Relaxed structures from a DFT study of Cl on Se's site in Sb2Se3 (Pnma)

They can include metastable forms and reference structures, such as a clean host or a free molecule. Learned potentials proposed many of the starting structures, and made any amorphous part.

A periodic cell (1 Cl, 48 Sb and 71 Se atoms, charge -1), relaxed in r2SCAN+rVV10:
120
Lattice="0 11.9659 11.609 0 11.9659 -11.609 -12.0115 0 11.609" pbc="T T T"
Se -0.591 14.926 -7.565
Se -0.66 11 -7.405
Sb -1.804 9.125 -5.365
Sb -1.795 13.089 -5.265
Sb -6.362 10.976 -3.847
Se -2.488 7.097 -3.594
Se -2.511 11.072 -3.555
Se -2.426 15.033 -3.524
Se -8.53 10.999 -2.277
Sb -0.32 3.032 -2.107
Sb -0.333 7.002 -1.938
Sb -0.336 11.047 -1.774
Se -5.365 8.988 -1.565
Se -5.347 12.992 -1.507
Se -5.349 16.963 -1.489
Se -1.551 5.013 -0.723
Se -1.576 8.977 -0.639
Sb -7.717 9.044 -0.45
Se -1.61 12.83 -0.471
Sb -7.745 12.995 -0.467
Se -1.582 21.057 -0.488
Se -1.635 16.928 -0.436
Sb -4.261 7.007 0.412
Sb -4.213 11.061 0.421
Sb -4.292 14.989 0.438
Sb -4.281 18.953 0.441
Se -10.441 10.902 0.577
Se -6.64 7.009 1.467
Se -6.659 10.987 1.453
Se -6.678 14.97 1.471
Sb -11.72 13.006 1.75
Se -3.483 5.004 2.209
Se -3.47 8.988 2.226
Se -3.53 12.974 2.271
Se -3.524 16.946 2.292
Se -3.518 20.939 2.274
Cl -9.52 12.89 3.327
Se -9.428 16.993 3.421
Se -9.513 8.927 3.5
Sb -5.661 8.995 3.738
Sb -5.667 5.014 3.754
Sb -5.71 12.958 3.826
Sb -5.691 16.962 3.848
Sb -5.701 20.969 3.814
Se -0.569 7.022 4.115
Se -0.643 10.964 4.268
Se -0.66 14.965 4.32
Se -0.651 18.926 4.3
Se -4.516 3.014 5.122
Se -4.503 7.009 5.132
Se -4.498 10.985 5.163
Se -4.512 14.944 5.189
Sb -10.227 18.984 5.242
Se -4.51 18.96 5.183
Se -4.512 22.952 5.155
Sb -10.228 7.03 5.266
Sb -10.334 15.08 5.284
Sb -10.407 10.961 5.449
Sb -1.88 4.955 6.31
Sb -1.733 8.826 6.336
Sb -1.77 12.845 6.28
Sb -1.737 16.985 6.268
Se -7.547 1.021 6.396
Se -7.544 4.999 6.399
Se -7.562 8.963 6.394
Se -7.6 12.933 6.411
Se -7.571 16.931 6.417
Se -7.564 20.945 6.434
Se -11.307 16.916 6.974
Se -11.352 9.076 7.167
Se -11.342 13.02 7.178
Se -11.397 4.988 7.343
Sb -6.316 2.997 7.705
Sb -6.325 6.982 7.705
Sb -6.374 10.96 7.733
Sb -6.385 14.923 7.74
Sb -6.366 18.941 7.783
Se -2.542 14.903 8.049
Se -2.37 6.857 8.079
Se -2.5 10.87 8.075
Se -8.492 3.009 9.306
Se -8.495 6.985 9.318
Se -8.548 18.952 9.349
Se -8.518 10.948 9.352
Se -8.545 14.934 9.358
Sb -0.334 10.85 9.766
Sb -11.79 15.457 10.033
Se -5.333 8.965 10.131
Se -5.353 12.951 10.093
Se -5.377 16.956 10.073
Sb -11.819 18.432 10.051
Se -1.476 12.989 10.99
Sb -7.755 4.984 11.125
Sb -7.769 16.951 11.101
Sb -7.739 8.929 11.153
Sb -7.723 12.893 11.174
Sb -4.203 10.919 12.033
Sb -4.267 14.937 12.025
Se -10.454 3.001 12.148
Se -10.501 7.031 12.16
Se -10.469 11.032 12.195
Se -10.455 15.007 12.35
Se -10.463 18.866 12.351
Se -6.665 6.971 13.097
Se -6.629 10.957 13.099
Se -6.636 14.954 13.094
Sb -11.652 4.992 13.615
Sb -11.676 8.957 13.607
Sb -11.777 12.901 13.553
Sb -11.766 21.019 13.569
Se -3.476 12.978 13.846
Sb -11.769 16.941 13.86
Se -9.448 9.052 15.058
Se -9.52 12.998 15.122
Se -9.485 16.926 15.181
Sb -5.689 12.982 15.353
Sb -10.282 10.918 16.939
Sb -10.281 14.856 16.982
Se -11.296 8.921 18.807
Se -11.376 12.931 18.877

A periodic cell (1 Cl, 24 Sb and 35 Se atoms, charge -1), relaxed in r2SCAN+rVV10 with forces of up to 0.13 eV/Å left:
60
Lattice="0 0 -11.609 0 -11.9659 0 -12.0115 0 0" pbc="T T T"
Sb -4.207 -8.944 -11.199
Sb -4.243 -4.977 -11.176
Sb -4.209 -1.004 -11.205
Se -10.45 -8.898 -11.092
Se -10.458 -1.153 -11.137
Se -10.495 -5.03 -10.988
Se -6.599 -8.97 -10.148
Se -6.633 -4.979 -10.116
Se -6.597 -0.991 -10.148
Sb -11.533 -11.005 -9.921
Sb -11.605 -6.982 -9.554
Sb -11.585 -3.045 -9.557
Se -3.443 -10.958 -9.381
Se -3.451 -6.971 -9.365
Se -3.441 -2.979 -9.363
Cl -9.147 -11.028 -8.774
Se -9.485 -7.046 -8.008
Se -9.47 -2.973 -8.03
Sb -5.629 -10.931 -7.87
Sb -5.647 -6.939 -7.821
Sb -5.63 -2.956 -7.814
Se -0.611 -4.978 -7.289
Se -0.639 -9.034 -7.221
Se -0.65 -0.883 -7.229
Se -4.476 -8.946 -6.46
Se -4.459 -4.953 -6.461
Se -4.476 -0.94 -6.456
Sb -10.194 -4.996 -6.347
Sb -10.32 -9.442 -6.137
Sb -10.345 -0.47 -6.132
Sb -1.871 -10.916 -5.397
Sb -1.703 -6.958 -5.334
Sb -1.711 -2.904 -5.338
Se -7.54 -10.998 -5.201
Se -7.54 -7.006 -5.198
Se -7.524 -3.025 -5.202
Se -11.401 -6.95 -4.196
Se -11.409 -2.969 -4.199
Se -11.514 -10.94 -4.135
Sb -6.336 -5.013 -3.879
Sb -6.363 -8.995 -3.842
Sb -6.355 -1.031 -3.837
Se -2.569 -4.949 -3.56
Se -2.566 -8.954 -3.524
Se -2.575 -0.957 -3.533
Se -8.515 -8.973 -2.263
Se -8.516 -4.989 -2.274
Se -8.516 -1.003 -2.268
Sb -0.363 -4.938 -2.092
Sb -0.386 -8.82 -1.962
Sb -0.387 -1.073 -1.973
Se -5.322 -10.965 -1.522
Se -5.332 -6.967 -1.506
Se -5.338 -2.989 -1.518
Se -1.588 -6.9 -0.618
Se -1.589 -2.973 -0.621
Se -1.447 -10.918 -0.523
Sb -7.726 -6.978 -0.475
Sb -7.733 -3.005 -0.482
Sb -7.685 -10.978 -0.416

A periodic cell (1 Cl, 24 Sb and 35 Se atoms, charge +1), relaxed in HSE06:
60
Lattice="0 0 -11.609 0 -11.9659 0 -12.0115 0 0" pbc="T T T"
Sb -4.286 -8.959 -11.164
Sb -4.285 -4.969 -11.18
Sb -4.288 -0.981 -11.168
Se -10.461 -9.002 -10.95
Se -10.478 -1.038 -10.976
Se -10.52 -5.013 -10.927
Se -6.626 -8.977 -10.114
Se -6.627 -4.986 -10.111
Se -6.631 -0.997 -10.119
Sb -11.753 -11 -9.862
Sb -11.672 -7.023 -9.585
Sb -11.678 -3.004 -9.591
Se -3.477 -10.963 -9.387
Se -3.469 -6.974 -9.391
Se -3.469 -2.981 -9.394
Cl -9.679 -10.989 -8.092
Se -9.525 -7.005 -8.035
Se -9.528 -2.986 -8.043
Sb -5.587 -10.938 -7.772
Sb -5.577 -6.949 -7.799
Sb -5.575 -2.966 -7.794
Se -0.637 -8.978 -7.26
Se -0.613 -4.981 -7.288
Se -0.64 -0.977 -7.262
Se -4.456 -8.941 -6.42
Sb -10.211 -4.999 -6.351
Se -4.456 -4.956 -6.424
Se -4.454 -0.968 -6.421
Sb -10.358 -8.873 -6.104
Sb -10.353 -1.119 -6.127
Sb -1.747 -10.943 -5.363
Sb -1.732 -6.952 -5.399
Sb -1.732 -2.963 -5.399
Se -7.551 -11.005 -5.189
Se -7.549 -7.019 -5.181
Se -7.55 -3.021 -5.18
Se -11.331 -7.009 -4.391
Se -11.337 -2.957 -4.388
Se -11.404 -10.961 -4.291
Sb -6.423 -9.02 -3.824
Sb -6.439 -5.018 -3.802
Sb -6.422 -1.016 -3.824
Se -2.47 -8.946 -3.563
Se -2.369 -4.971 -3.592
Se -2.472 -0.992 -3.568
Se -8.532 -8.985 -2.222
Se -8.543 -4.997 -2.207
Se -8.532 -1.007 -2.219
Sb -0.33 -8.92 -2.034
Sb -0.327 -0.996 -2.037
Sb -0.324 -4.959 -1.865
Se -5.381 -10.97 -1.494
Se -5.383 -6.977 -1.484
Se -5.381 -3 -1.484
Se -1.444 -10.934 -0.628
Se -1.522 -6.941 -0.643
Se -1.516 -2.964 -0.641
Sb -7.726 -10.992 -0.438
Sb -7.726 -7 -0.435
Sb -7.723 -3.013 -0.43

A periodic cell (1 Cl, 24 Sb and 35 Se atoms, charge -1), relaxed in HSE06:
60
Lattice="0 0 -11.609 0 -11.9659 0 -12.0115 0 0" pbc="T T T"
Se -10.415 -8.969 -11.055
Sb -4.347 -4.941 -11.125
Se -10.471 -1.102 -11.069
Sb -4.351 -1.018 -11.148
Sb -4.253 -8.965 -11.028
Se -10.545 -4.973 -10.938
Sb -0.294 -10.453 -10.087
Se -6.642 -8.98 -10.061
Se -6.685 -0.995 -10.055
Sb -0.3 -7.504 -10.008
Se -6.678 -4.997 -10.019
Sb -11.681 -2.951 -9.8
Se -3.525 -10.969 -9.31
Se -3.529 -6.977 -9.297
Se -3.508 -2.979 -9.331
Se -9.56 -7.074 -8.042
Se -9.547 -3.045 -8.041
Cl -9.517 -10.804 -7.923
Sb -5.665 -6.949 -7.678
Sb -5.607 -2.959 -7.723
Sb -5.644 -10.93 -7.647
Se -0.651 -5.007 -7.188
Se -0.608 -9.061 -7.074
Se -0.636 -0.949 -7.133
Se -4.455 -8.943 -6.359
Sb -10.211 -5.138 -6.416
Se -4.467 -4.953 -6.378
Se -4.438 -0.959 -6.38
Sb -10.19 -8.911 -6.25
Sb -10.323 -1.283 -6.137
Sb -1.701 -11.036 -5.335
Sb -1.685 -6.883 -5.338
Sb -1.719 -3.017 -5.257
Se -7.478 -11.016 -5.073
Se -7.474 -7.015 -5.076
Se -7.51 -3.011 -5.098
Se -11.32 -7.019 -4.283
Se -11.297 -2.981 -4.317
Se -11.416 -10.996 -4.104
Sb -6.353 -9.02 -3.719
Sb -6.379 -5.004 -3.703
Sb -6.343 -1.04 -3.719
Se -2.498 -8.937 -3.533
Se -2.342 -4.976 -3.476
Se -2.465 -1.063 -3.456
Sb -0.22 -9.02 -2.37
Se -8.503 -8.976 -2.172
Se -8.536 -4.988 -2.173
Se -8.501 -1.003 -2.176
Sb -0.261 -1.062 -1.897
Sb -0.161 -4.935 -1.645
Se -5.395 -10.974 -1.409
Se -5.398 -6.962 -1.417
Se -5.438 -2.995 -1.369
Se -1.55 -10.936 -0.763
Se -1.568 -6.933 -0.686
Se -1.558 -3.007 -0.539
Sb -7.744 -6.964 -0.363
Sb -7.743 -10.973 -0.338
Sb -7.894 -2.965 -0.348

A periodic cell (1 Cl, 24 Sb and 35 Se atoms, charge +1), relaxed in DD-RSH-CAM:
60
Lattice="0 0 -11.609 0 -11.9659 0 -12.0115 0 0" pbc="T T T"
Sb -4.281 -8.96 -11.164
Sb -4.279 -4.97 -11.18
Sb -4.282 -0.982 -11.167
Se -10.46 -9.005 -10.956
Se -10.477 -1.037 -10.982
Se -10.519 -5.014 -10.932
Se -6.629 -8.977 -10.107
Se -6.63 -4.986 -10.105
Se -6.634 -0.997 -10.113
Sb -11.765 -11.001 -9.863
Sb -11.684 -7.026 -9.587
Sb -11.689 -3.003 -9.593
Se -3.47 -10.963 -9.38
Se -3.463 -6.974 -9.384
Se -3.463 -2.982 -9.387
Cl -9.679 -10.99 -8.09
Se -9.525 -2.985 -8.051
Se -9.521 -7.007 -8.041
Sb -5.597 -10.938 -7.767
Sb -5.587 -6.949 -7.796
Sb -5.584 -2.966 -7.79
Se -0.639 -8.979 -7.266
Se -0.617 -4.981 -7.294
Se -0.643 -0.976 -7.268
Se -4.455 -8.941 -6.411
Se -4.456 -4.955 -6.415
Se -4.454 -0.966 -6.412
Sb -10.207 -4.999 -6.347
Sb -10.35 -8.876 -6.109
Sb -10.346 -1.115 -6.132
Sb -1.754 -10.944 -5.362
Sb -1.735 -6.953 -5.399
Sb -1.736 -2.963 -5.4
Se -7.553 -11.006 -5.198
Se -7.55 -7.02 -5.19
Se -7.55 -3.023 -5.189
Se -11.326 -7.007 -4.387
Se -11.332 -2.959 -4.384
Se -11.401 -10.961 -4.286
Sb -6.415 -9.021 -3.828
Sb -6.429 -5.019 -3.805
Sb -6.414 -1.017 -3.828
Se -2.472 -8.945 -3.557
Se -2.371 -4.971 -3.586
Se -2.474 -0.993 -3.562
Se -8.54 -8.985 -2.229
Se -8.55 -4.997 -2.213
Se -8.539 -1.007 -2.226
Sb -0.317 -8.918 -2.031
Sb -0.314 -0.996 -2.034
Sb -0.313 -4.958 -1.858
Se -5.378 -10.97 -1.501
Se -5.38 -6.977 -1.491
Se -5.379 -2.999 -1.491
Se -1.45 -10.932 -0.627
Se -1.523 -6.94 -0.635
Se -1.516 -2.961 -0.633
Sb -7.733 -10.991 -0.438
Sb -7.732 -7 -0.435
Sb -7.729 -3.011 -0.43

A periodic cell (1 Cl, 24 Sb and 35 Se atoms, charge -1), relaxed in DD-RSH-CAM:
60
Lattice="0 0 -11.609 0 -11.9659 0 -12.0115 0 0" pbc="T T T"
Se -10.387 -8.982 -11.069
Sb -4.338 -4.944 -11.121
Se -10.471 -1.109 -11.084
Sb -4.349 -1.013 -11.145
Sb -4.25 -8.961 -11.041
Se -10.541 -4.987 -10.942
Sb -0.287 -10.445 -10.062
Se -6.643 -8.977 -10.06
Se -6.691 -0.996 -10.053
Sb -0.222 -7.471 -9.973
Se -6.679 -4.993 -10.017
Sb -11.68 -2.958 -9.793
Se -3.519 -10.969 -9.316
Se -3.514 -6.973 -9.299
Se -3.5 -2.976 -9.328
Se -9.586 -7.09 -8.049
Se -9.542 -3.026 -8.049
Cl -9.546 -10.838 -7.914
Sb -5.667 -6.944 -7.685
Sb -5.615 -2.959 -7.722
Sb -5.651 -10.929 -7.64
Se -0.66 -5.005 -7.211
Se -0.624 -9.056 -7.054
Se -0.647 -0.959 -7.129
Se -4.448 -8.937 -6.358
Sb -10.216 -5.128 -6.424
Se -4.469 -4.95 -6.371
Se -4.435 -0.958 -6.374
Sb -10.206 -8.919 -6.218
Sb -10.317 -1.248 -6.134
Sb -1.712 -11.038 -5.312
Sb -1.7 -6.894 -5.344
Sb -1.722 -3.02 -5.287
Se -7.483 -11.015 -5.091
Se -7.489 -7.019 -5.093
Se -7.514 -3.007 -5.104
Se -11.317 -7.011 -4.301
Se -11.298 -2.986 -4.334
Se -11.414 -10.999 -4.097
Sb -6.35 -9.018 -3.732
Sb -6.386 -5.004 -3.7
Sb -6.334 -1.038 -3.715
Se -2.501 -8.93 -3.524
Se -2.357 -4.986 -3.468
Se -2.468 -1.07 -3.456
Sb -0.229 -9.005 -2.321
Se -8.506 -8.977 -2.175
Se -8.552 -4.992 -2.172
Se -8.506 -0.998 -2.179
Sb -0.245 -1.073 -1.907
Sb -0.179 -4.936 -1.68
Se -5.388 -10.97 -1.415
Se -5.388 -6.96 -1.425
Se -5.435 -2.999 -1.389
Se -1.54 -10.918 -0.75
Se -1.542 -6.96 -0.659
Se -1.56 -3.017 -0.536
Sb -7.742 -6.97 -0.361
Sb -7.895 -2.966 -0.351
Sb -7.743 -10.972 -0.339

A periodic cell (24 Sb and 36 Se atoms), relaxed in HSE06:
60
Lattice="0 0 -11.609 0 -11.9659 0 -12.0115 0 0" pbc="T T T"
Sb -4.264 -8.968 -11.209
Sb -4.265 -4.976 -11.192
Sb -4.266 -0.985 -11.2
Se -10.482 -9.029 -10.985
Se -10.45 -5.028 -10.954
Se -10.479 -1.046 -10.979
Se -6.612 -8.98 -10.145
Se -6.618 -4.992 -10.136
Se -6.617 -1.005 -10.145
Sb -11.644 -7.029 -9.658
Sb -11.636 -11.022 -9.648
Sb -11.638 -3.034 -9.631
Se -3.464 -10.969 -9.411
Se -3.47 -6.979 -9.408
Se -3.476 -2.987 -9.406
Se -9.536 -11.002 -8.047
Se -9.532 -7.036 -8.037
Se -9.522 -3.011 -8.035
Sb -5.581 -10.945 -7.823
Sb -5.592 -6.954 -7.829
Sb -5.596 -2.973 -7.828
Se -0.64 -9.001 -7.285
Se -0.626 -5.002 -7.298
Se -0.641 -0.998 -7.289
Se -4.462 -8.949 -6.463
Se -4.475 -4.961 -6.457
Se -4.465 -0.979 -6.462
Sb -10.284 -9.026 -6.275
Sb -10.288 -1.066 -6.26
Sb -10.297 -5.053 -6.229
Sb -1.735 -10.942 -5.377
Sb -1.741 -6.978 -5.406
Sb -1.738 -2.969 -5.417
Se -7.54 -11.003 -5.189
Se -7.549 -7.024 -5.185
Se -7.55 -3.027 -5.178
Se -11.396 -6.983 -4.357
Se -11.396 -3.014 -4.36
Se -11.401 -10.987 -4.315
Sb -6.413 -9.011 -3.831
Sb -6.423 -5.027 -3.824
Sb -6.419 -1.032 -3.829
Se -2.494 -8.953 -3.589
Se -2.501 -4.988 -3.613
Se -2.506 -1.009 -3.602
Se -8.522 -8.992 -2.231
Se -8.53 -5.002 -2.229
Se -8.525 -1.009 -2.227
Sb -0.363 -8.971 -2.025
Sb -0.408 -4.968 -2.026
Sb -0.385 -0.984 -2.045
Se -5.376 -10.975 -1.499
Se -5.374 -6.986 -1.501
Se -5.377 -2.999 -1.505
Se -1.519 -10.955 -0.68
Se -1.514 -6.962 -0.656
Se -1.522 -2.973 -0.66
Sb -7.728 -10.988 -0.442
Sb -7.722 -7.008 -0.446
Sb -7.726 -3.008 -0.443
